Simulation summary

PBEsol run on cubic strontium zirconate [Pm-3m, No. 221], +1% (111) biaxial strain finished: calculated smallest direct gap = 3.437 eV
PBE run on tetragonal lanthanum oxychloride finished: calculated smallest direct gap = 4.100 eV
r2SCAN run on WMoP2Cl2 [P-6m2, No. 187], under 3 GPa finished: density of states within about 0.2 eV of the Fermi energy = 0.637 states/eV per atom
PBEsol run on Ca2RuO4 [Cmce] finished: density of states within about 0.4 eV of the Fermi energy = 0.413 states/eV per atom, spin polarisation of the electronic states near the Fermi level = -11.81 %, largest local spin magnetic moment μ_spin = 0.816 μ_B [measured: Ca2RuO4 (S-Pbca (insulating)): ordered moment = 1.3 μB (for Ru, neutron powder diffraction)]
PBEsol run on ThBiSe [P4/nmm, No. 129], using the ThSbSe cell parameters (remark: without LO-TO splitting) finished: highest-frequency Γ mode without LO–TO splitting = 166 1/cm
PBE run on CoFe3B4 [Pm, No. 6], (010)-plane biaxial strain: -3.6%, cell clamped out of plane finished: net spin moment = 0.39 μ_B/atom
PBE run on CoNi4Si10 [R-3m, No. 166] finished: calculated VBM–CBM gap = 0.00 eV
PBEsol run on Pt [Fm-3m] finished: bulk modulus = 293 GPa [measured: bulk modulus = 278.3 GPa (300 K)]
LDA run on Ge3SiO8 [C2, No. 5], -1% (001) biaxial strain finished: electron effective mass = 0.46 m0
PBEsol run on NbV2Si6 [C222], at 6 GPa finished: mean atomic volume = 12.8 Å3/atom
vdW-DF-cx run on Pb2FeSe2Te [P3m1, No. 156] finished: mean atomic volume = 26.4 Å3/atom
PBEsol run on Al5PAsSb3 [R3m, No. 160] finished: heat of formation = -0.21 eV per atom
PBE run on Cr4MnSi3 [I4/mcm, No. 140] finished: largest local spin magnetic moment μ_spin = 1.890 μ_B
HSE06@PBE run on HfSe2, sheet, +0.8% biaxial strain in its plane finished: E_vac − E_VBM = 5.96 eV
PBE run on IrCo2Al [P4/mmm] (remark: doubtful: it includes the strain energy of another functional's geometry) finished: heat of formation = -0.18 eV per atom
PBEsol run on ZrO2 [P42/nmc], -0.75% uniaxial strain along [110] finished: mean strain normal to the load axis = 0.163 %
PBE run on aluminum antimonate [P6_3mc, No. 186] finished: calculated VBM–CBM gap = 2.59 eV
PBEsol run on AlGaP2 [P-4m2, No. 115] finished: mean atomic volume = 20.3 Å3/atom
Tersoff (force field) run on silica [P6_322, No. 182], under 2 GPa finished: lowest q = 0 optical phonon frequency ν_opt (minus sign if imaginary) = -199.8 1/cm
PBEsol run on MnVAsBi [P3m1] finished: density of states within about 0.2 eV of the Fermi energy = 0.611 states/eV per atom, mean carrier speed at the Fermi energy = 2.236 10⁵ m/s, spin polarisation of the electronic states near the Fermi level = -6.03 %, largest local spin magnetic moment μ_spin = 2.936 μ_B
PBE run on WMo [Cmme], +1.6% biaxial strain in the (001) plane, other dimensions held finished: calculated VBM–CBM gap = 0.00 eV
PBEsol run on ZrNiAl-type HfRuP, -3% (11-20) biaxial strain finished: a-axis length = 6.273 Å, lattice parameter c = 3.631 Å, ρ = 12.15 g/cc, average nearest-neighbor distance = 2.463 Å, smallest first-neighbour distance of hafnium = 2.599 Å, distance from Hf to its farthest first-shell neighbor = 3.411 Å [measured: unstrained HfRuP (P-62m): a = 6.414, c = 3.753 Å (powder X-ray diffraction)]
PET-OMat-S (machine-learned potential) run on TaWS4 [P-6m2] (remark: doubtful: it includes the strain energy of another functional's geometry) finished: heat of formation = -0.90 eV per atom
PET-MAD-S 1.6 (machine-learned potential) run on Ba2CdGe2O7 [P-421m] finished: mean atomic volume = 17.3 Å3/atom
PBEsol run on Zr5CN4 [R-3m, No. 166] finished: a-axis length = 3.239 Å, lattice parameter c = 39.56 Å, ρ = 7.262 g/cc, average nearest-neighbor distance = 2.280 Å, smallest first-neighbour distance of carbon = 2.289 Å, distance from C to its farthest first-shell neighbor = 2.289 Å
PBE run on gold(I) chloride, two-dimensional structure (remark: doubtful) finished: EA = 3.57 eV
PBE run on Ba3Zr2S7 [I4/mmm], -1.6% biaxial strain in the (001) plane finished: hole eff. mass (directional harmonic avg.) = 0.842 m0, total energy per atom referenced to zero strain = 6.059 meV atom⁻¹, avg. in-plane stress (+ = tension) = -2.329 GPa
LDA run on Nb4AsP3 [C2, No. 5], -2% (001) biaxial strain (remark: doubtful) finished: density of states within about 0.2 eV of the Fermi energy = 0.099 states/eV per atom, total energy per atom referenced to zero strain = 20.05 meV atom⁻¹
r2SCAN run on SrTaNb2O6 [Amm2, No. 38], -3% (100) biaxial strain finished: calculated VBM–CBM gap = 0.00 eV
rev-vdW-DF2 run on HfSnS4 [P3m1, No. 156] finished: bulk modulus = 36 GPa
optB88-vdW run on Sn3SiO8 [R-3, No. 148] finished: heat of formation = -1.95 eV per atom
GFN1-xTB (tight binding) run on SiGe [R-3m, No. 166], -2% (0001) biaxial strain finished: lowest q = 0 optical phonon frequency ν_opt (minus sign if imaginary) = 67.73 1/cm